compound; symmetry; system; method; remark; result; expt.
MoNbS2Se2; No. 187; neutral molybdenum-site vacancy, 24-atom cell, from the pure elements; PBE+D3(BJ); -; defect formation energy 6.62 eV; -
CoAuSi2(100) slab; No. 31; 10.5 Å film; DFT-PBE; -; "mean distance to the nearest neighbour 2.303 Å; distance between the film's outermost nuclei 9.342 Å; shortest distance between two atoms 2.177 Å"; -
fcc Fe; Fm-3m; -; DFT-PBE; not the ground state; "lattice constant a 3.495 Å; density 8.688 g/cm³; mean distance to the nearest neighbour 2.471 Å; shortest distance between two atoms 2.471 Å"; a = 3.65 Å (fcc, phase stable above 912 C), density 7.65 g/cm³ (γ, fcc, high-temperature phase)
L11 NiCu(11-20) slab; -; 3.7 Å film; DFT (LDA); doubtful: it includes the strain energy of another functional's geometry; surface energy 2.61 J/m²; -
WSiC2(11-20) slab; No. 156; 7.7 Å film; DFT-PBE; -; electron affinity 4.71 eV; -
Na7Al3O8; No. 2; neutral lithium at an interstitial site, 36-atom cell; DFT (r2SCAN); -; largest shift of a host atom 1.438 Å; -
Cs2SnBr2I4; No. 44; -; HSEsol; -; calculated band gap 1.26 eV; Cs2SnBr2I4 (alloy, Fm-3m): band gap 1.4 eV (film, from diffuse reflectance spectra)
HfSSe; No. 164; two-dimensional (2D) nanosheet, 1 layer; DFT-PBEsol; doubtful; electron affinity 5.30 eV; -
LiTiO2; I41/amd; (100) surface, 10.2 Å film; DFT (r2SCAN); -; density of states within about 0.2 eV of the Fermi level 0.350 states/eV per atom; -
Mg2AlInP2O10; No. 4; neutral lithium at an interstitial site, 32-atom cell, from the pure elements; MS2; doubtful: it includes the strain energy of another functional's geometry; defect formation energy -0.19 eV; -
InSb3Se3TeS2; -; sheet; LAK; doubtful; ionization potential 5.40 eV; -
BaNCSCl(010) slab; No. 11; 9.1 Å film; optB86b-vdW; -; ionization potential 5.82 eV; -
BaSrHf2O6; No. 65; neutral strontium self-interstitial, 30-atom cell, from the pure elements; r2SCAN+D3(BJ)-ATM; doubtful: it includes the strain energy of another functional's geometry; defect formation energy 6.58 eV; -
MoSeTe; No. 186; two-dimensional (2D) nanosheet, 2 layers; HSEsol; doubtful; ionization potential 4.58 eV; -
IrO2; -; (100) film, about 9 Å thick; DFT-PBEsol; -; density of states within about 0.2 eV of the Fermi level 0.754 states/eV per atom; -
Mg3P2(11-20) slab; No. 164; 12.4 Å film; DFT-PBEsol; -; calculated smallest direct gap 0.924 eV; bulk Mg3P2 (Ia-3): band gap 1.6 eV (approximate value)
Cr2SeTe; P4mm; sheet, 2 layers; rev-vdW-DF2; doubtful; work function 4.03 eV; -
BN; No. 187; substitutional carbon impurity at the nitrogen site (site 2 of 2), 4.17% C; rev-vdW-DF2; -; "net spin moment of the cell 0.999 μB; largest spin moment on one atom 0.279 μB"; -
Cs2SeBr6; Fm-3m; (111) surface, 12.3 Å film; HSE06@PBE; -; ionization potential 6.80 eV; -
PbCdSSe; R3m; (11-20) surface, 6.0 Å film; DFT-PBE; -; ionization potential 4.96 eV; -
TaWN2(100) slab; No. 44; 4.4 Å film; PET-OMat-S (machine-learned potential); -; surface energy 2.27 J/m²; -
delta-Al3Ni2(10-10) slab; No. 164; 3.5 Å film; DFT-PBE; -; "mean distance to the nearest neighbour 2.398 Å; distance between the film's outermost nuclei 2.264 Å; shortest distance between two atoms 2.395 Å"; -
zincblende BAs(110) slab; -; 15.3 Å film; DFT (LDA); -; ionization potential 5.24 eV; -
VMoN2; No. 187; -; PET-OMAD-S (machine-learned potential); -; energy of formation -0.85 eV per atom; -
Zn3S2Se; No. 4; -; DFT (r2SCAN); -; "calculated widest gap near the Fermi level 2.391 eV; calculated gap between filled and empty levels 2.391 eV"; -
YGaO3; No. 161; -; DFT (r2SCAN); -; mean electron mass 0.47 electron masses; -
Eu3Zn6As4P2; No. 12; -; DFT-PBEsol; doubtful; "density of states within about 0.4 eV of the Fermi level 0.541 states/eV per atom; spin polarisation near the Fermi level 75.20 %"; -
CsO; Immm; -; HSE06@PBE; -; calculated band gap 3.41 eV; -
LaAl2Ge2; P-3m1; (11-20) surface, 6.5 Å film; DFT (r2SCAN); doubtful: it includes the strain energy of another functional's geometry; surface energy 0.93 J/m²; -
Mo3CrN4(11-20) slab; No. 187; 7.0 Å film; DFT (LDA); doubtful: it includes the strain energy of another functional's geometry; surface energy 2.90 J/m²; -
Sc2AlN3(001) slab; No. 139; 6.5 Å film; DFT (r2SCAN); doubtful: it includes the strain energy of another functional's geometry; surface energy 1.10 J/m²; -
Hf2InC MAX phase; -; neutral carbon self-interstitial, 32-atom cell, from the pure elements; DFT (r2SCAN); -; defect formation energy 2.65 eV; -